Calculated properties

crystal  space group  system  measured  functional  remark  result
tungsten oxide (WO3)  P4/nmm  -3.6% equibiaxial strain in (100), other strain components zero  unstrained WO3 (γ, monoclinic I): band gap = 2.6 eV (298 K)  HSE06 hybrid DFT  -  calculated band gap 1.81 eV
copper indium gallium selenide (Cu2InGaSe4)  I-4  -  -  SevenNet-0 (machine-learned potential)  -  lowest optical phonon at the zone centre (negative if imaginary) 49.62 cm⁻¹
ilmenite-type MgGeO3  R-3  +3% biaxial strain in the (10-10) plane, other dimensions held  -  GGA-PBEsol  -  energy relative to the unstrained cell 20.45 meV/atom; mean in-plane stress, positive in tension 10.38 GPa
Rb2PN5  Fmmm  -  -  r2SCAN meta-GGA  -  formation energy -0.07 eV per atom
scandium indium aluminum nitride (Sc3In2AlN6)  P-3m1  -  -  PET-OMAD-S (machine-learned potential)  -  shear modulus (Hill average) 105.7 GPa; Young's modulus (Hill average) 268.8 GPa; elastic constant C11 366.1 GPa; elastic constant C12 128.4 GPa; elastic constant C13 101.2 GPa; elastic constant C33 374.2 GPa
titanium germanide (TiGe2)  I4/mmm  at the lattice parameters of MoGe2  -  HSE06 hybrid DFT  -  density of states within about 0.2 eV of the Fermi level 0.661 states/eV per atom; mean Fermi velocity 5.747 10⁵ m/s
white tin (Sn)  -  -1.2% uniaxial strain parallel to [100]  -  TPSS  doubtful  energy relative to the unstrained cell -0.911 meV/atom
potassium lutetium oxide (KLuO2)  P6_3/mmc  -  -  PBE0  without LO-TO splitting  highest zone-center phonon frequency 509 cm⁻¹
MgZn7S2O6  P3m1  -  -  SevenNet-l3i5 (machine-learned potential)  -  formation energy -1.36 eV per atom
Sc3Sb2Te  P-3m1  -  -  SG4  -  volume 24.4 Å³ per atom
Ca-Nb-Ir compound CaNb2Ir2  I4/mmm  -  -  optB88-vdW  -  formation energy -0.53 eV per atom
Cu2TeF6  P-31m  -  -  rSCAN  doubtful: it includes the strain energy of another functional's geometry  formation energy -1.64 eV per atom
GaAlPSb  Pmm2  +3% equibiaxial strain in (010), other strain components zero  -  SCAN0  -  calculated smallest direct gap 1.476 eV
Pd2Te2I3Br  Pm  -  -  r2SCAN+D3(BJ)  -  volume 29.8 Å³ per atom
calcium magnesium telluride (CaMgTe2)  R-3m  -  -  DFT-LDA  -  elastic Debye temperature 271.3 K
ordered Zn0.5Hg0.5S  Pmn2_1  (001) plane strained biaxially by -0.75%  -  GGA-PBEsol  -  energy relative to the unstrained cell 0.648 meV/atom; mean in-plane stress, positive in tension -0.561 GPa
tungsten selenide (WSe3)  Pm-3m  (001) plane strained biaxially by +0.8%  -  GGA-PBEsol  -  volume 29.6 Å³ per atom
potassium scandium oxide (KScO2)  P4/nmm  -  -  GGA-PBEsol  -  lowest optical phonon at the zone centre (negative if imaginary) 101.8 cm⁻¹; mean lattice thermal conductivity at 300 K 5.276 W/(m K); lattice thermal conductivity across the c axis at 300 K 6.202 W/(m K); lattice thermal conductivity along the c axis at 300 K 3.425 W/(m K); mean lattice thermal conductivity at 300 K with a single isotope of each element 5.296 W/(m K)
TaOBr2I  C2/m  -  -  HSE06+D3(BJ)  -  formation energy -1.61 eV per atom
lithium gallium tin sulfide (LiGaSnS4)  I-4  -  -  GGA-PBEsol  without LO-TO splitting  highest zone-center phonon frequency 371 cm⁻¹
delafossite CuGaO2  R-3m  +1% equibiaxial strain in (10-10), other strain components zero  -  GGA-PBEsol  -  lowest optical phonon at the zone centre (negative if imaginary) 130.4 cm⁻¹
MgPbCdSnTe4  P2/m  -  -  PET-MAD-S 1.6 (machine-learned potential)  -  lowest optical phonon at the zone centre (negative if imaginary) 28.35 cm⁻¹
Au-Ni-Sn compound AuNiSn  P4/nmm  -  -  MACE-MPA-0 (machine-learned potential)  without LO-TO splitting  highest zone-center phonon frequency 159 cm⁻¹
BiSI  C2/m  -  BiSI (Pnma): formation enthalpy = -121.2 kJ/mol (powder, 298 K, EMF with an ionic-liquid electrolyte)  r2SCAN+D3(BJ)  -  formation energy -0.64 eV per atom
CaZrGeO5  C2/c  +1.6% equibiaxial strain in (001), other strain components zero  -  r2SCAN+SOC  -  calculated band gap 4.40 eV
Ga2AlN2P  Imm2  (100) plane strained biaxially by +0.5%  -  HSE06 hybrid DFT  -  calculated smallest direct gap 1.117 eV; energy relative to the unstrained cell 0.690 meV/atom; mean in-plane stress, positive in tension 1.692 GPa
Ta-Mo compound Ta3Mo5  C2  -  -  PET-OMAD-S (machine-learned potential)  -  shear modulus (Hill average) 80.26 GPa; Young's modulus (Hill average) 215.9 GPa; Poisson's ratio (Hill average) 0.345; longitudinal speed of sound in a polycrystal 5.072 km/s; transverse speed of sound in a polycrystal 2.467 km/s; elastic Debye temperature 326.8 K
Ru-Cu-Al compound RuCuAl2  R3m  at the lattice parameters of AgCuAl2  -  HISS  -  calculated band gap 0.00 eV
L12 TiPd3  -  -  volume = 13.94 Å³/atom (diffraction)  r2SCAN meta-GGA  -  volume 14.7 Å³ per atom
K2TiCl2I4  C2/m  -  -  r2SCAN+D3(BJ)-ATM  without LO-TO splitting  highest zone-center phonon frequency 362 cm⁻¹
CdInPS  R3m  +2.4% uniaxial strain parallel to [0001]  -  HSE06 hybrid DFT  -  calculated smallest direct gap 1.416 eV
KB2TaO6  R-3  -  -  r2SCAN meta-GGA  without LO-TO splitting  highest zone-center phonon frequency 1241 cm⁻¹